Within PET-MAD-S 1.6 (machine-learned potential), paraelectric LiNbO3 (R-3c) (+1% biaxial strain in the (0001) plane) is found to have a ΔE vs. the undeformed cell of 1.740 meV per atom and an average in-plane stress (tensile positive) of 2.579 GPa.
GeSi2O6 (C222) was studied in MACE-MPA-0+D3(BJ) (machine-learned potential), where its average volume per atom equals 15 Å^3/atom.
When MgSe (zinc blende, F-43m) is measured, the band gap is 4.05 eV (300 K). rock-salt MgSe was studied in GGA-PBE, where its computed band gap equals 1.8 eV.
Within revPBE, SnRb4S4 (P-43m, no. 215) is found to have a computed E_g (direct) of 1.948 eV.
Within GGA-PBE, W3Ta2C2N3 (P3m1, no. 156) is found to have an average volume per atom of 11 Å^3/atom.
HfTi3O8 (P2) was studied in HSEsol, where its computed E_g (direct) equals 4.165 eV.
Within GGA-PBEsol, Zn3CdS2Te2 (Cmm2, no. 35) (+1% uniaxial strain along [001]) is found to have an electron band mass of 0.10 mₑ.
Within vdW-DF-cx, MoNbTe4 (P-6m2, no. 187) is found to have an electronic density of states near the Fermi level (within about 0.2 eV) of 0.563 states/eV per atom.
Within PBE+D3(BJ), Sb4S3Se3 (P21/m) is found to have an average volume per atom of 25 Å^3/atom.
A sheet of GaS (+1.6% uniaxial strain in its plane, at right angles to a shortest lattice vector) was studied in r2SCAN meta-GGA, where its computed E_g (direct) equals 3.002 eV.
In experiments on CuAl (C2/m), the volume is 14.03 Å³/atom (diffraction). Within DFT-LDA, η2-CuAl (C2/m, no. 12) (started as P-1) is found to have an average volume per atom of 13 Å^3/atom.
Within PET-OMat-S (machine-learned potential), Al2NiCo (R3m, no. 160) (remark: without LO-TO splitting) is found to have a highest optical phonon frequency at Γ of 371 cm^-1.
Al2GaInP4 (P1, no. 1) was studied in DFT-LDA, where its ΔE_f equals -0.5 eV atom⁻¹.
Within B3LYP, CuLaS2 (P2_1/c, no. 14) (at 4 GPa) is found to have a computed band gap of 2.6 eV.
Pd2Zn (Cmcm) (at 8 GPa) was studied in GGA-PBEsol, where its electronic density of states near the Fermi level (within about 0.2 eV) equals 0.414 states/eV per atom.
Within MACE-MPA-0 (machine-learned potential), ZnSnS2 (P4/mmm, no. 123) is found to have a ΔE_f of -0.3 eV atom⁻¹.
Within r2SCAN meta-GGA, BiSb3Se2Te4 (Imm2) (at 1 GPa) is found to have an average volume per atom of 30 Å^3/atom.
Within GGA-PBEsol, TaVS5 (I4mm) (at 3 GPa) is found to have an electronic density of states near the Fermi level (within about 0.2 eV) of 0.533 states/eV per atom.
Within PET-MAD-S 1.6 (machine-learned potential), ScInN2 (P3m1, no. 156) is found to have a frequency of the lowest Γ-point optical mode (negative values denote imaginary frequencies) of 128.6 cm^-1.
Within r2SCAN meta-GGA, an atomically thin sheet of VHfS4 is found to have a computed band gap of 0.0 eV.
Within GGA-PBEsol, NaGeNO (Pca2_1, no. 29) (+3% shear strain between [001] and [010]) is found to have a mean distance to the closest neighbouring atom of 1.913 angstrom and a longest Ge–X distance (X = first-shell neighbor) of 1.877 angstrom.
Within optB88-vdW, GeSiC2 (R3m, no. 160) (+0.5% biaxial strain in the (11-20) plane) is found to have a ΔE vs. the undeformed cell of 0.836 meV per atom and an average in-plane stress (tensile positive) of 2.352 GPa.
PdNi2 (P63/mmc) was studied in DFT-LDA, where its electronic density of states near the Fermi level (within about 0.2 eV) equals 2.034 states/eV per atom, its spin polarization near E_F equals -66.94 % and its maximum spin magnetic moment on a single atom equals 0.631 μ_B.
In the lab, Cu (Fm-3m) shows a shear modulus of 44 GPa (fcc), a Young's modulus of 117 GPa (fcc), a C11 of 168.4 GPa (cubic, single crystal, 298 K) and a C12 of 121 GPa (single crystal, 300 K). Cu (Fm-3m, no. 225) was studied in revPBE, where its electronic density of states near the Fermi level (within about 0.2 eV) equals 0.310 states/eV per atom, its ⟨v_F⟩ equals 10.79 10⁵ m/s, its G_H equals 46.71 GPa, its Hill-averaged Young's modulus equals 124.8 GPa, its second-order elastic constant C11 equals 158.8 GPa and its second-order elastic constant C12 equals 110.5 GPa.